DFT results

formula	space group	case	measured	functional	remark	result
hexagonal La2O2S	P-3m1	-	-	DFT-LDA	-	calculated minimum direct band gap 3.08 eV
Co₂Na₇O₆	C2/c	-	-	HSE06 hybrid DFT	-	calculated minimum direct band gap 2.43 eV
α-MoSi₂	-	-	a = 3.2, c = 7.85 Å (tetragonal)	HSE06+D3	-	a-axis lattice constant 3.146 Å; cell parameter along the c axis 7.712 Å
CdI2-type NiTe₂	-	-	volume = 22.94 Å³/atom (diffraction)	revPBE	-	cell volume per atom 24.1 A^3/atom
SnAu₂K₂S₄	P1̄	structure from r2SCAN with the rVV10 vdW correction	band gap = 2.75 eV (triclinic)	G0W0 and the Bethe-Salpeter equation, for the lowest exciton, which may be dark or indirect	estimated for the indirect exciton, with the direct one at 3.09 eV	calculated optical band gap energy 2.84 eV
chalcocyanite (CuSO₄)	-	structure from r2SCAN with the rVV10 vdW correction	-	HSE06 hybrid DFT	on the structure from r²SCAN+rVV10	electronic part of the relative permittivity (ε_el) 3.03
hexagonal GaInO₃	-	-	volume = 11.42 Å³/atom (diffraction)	revTPSS	-	cell volume per atom 11.7 A^3/atom
dimorphite (As4S3)	Pnma	-	-	HSEsol	-	C33 7.9 GPa; C44 4.4 GPa; C66 3.3 GPa
orthorhombic ZnSb	-	-	-	r2SCAN meta-GGA	-	C33 100 GPa; C44 23.2 GPa; C66 37.7 GPa
gamma-Si3N4	Fd-3m	-	Si3N4 (hexagonal): cohesive energy = 5.93 eV per atom (atomization energy from thermochemical data at 298 K)	r2SCAN meta-GGA	-	energy of cohesion 5.84 eV per atom
Nd₃Te₄	I4̄3d	-	-	HSE06, corrected for spin-orbit coupling	-	enthalpy of formation -1.66 eV per atom
MgBaF₄	Cmc2₁	-	-	revPBE+D3	-	electronic part of the relative permittivity (ε_el) 2.26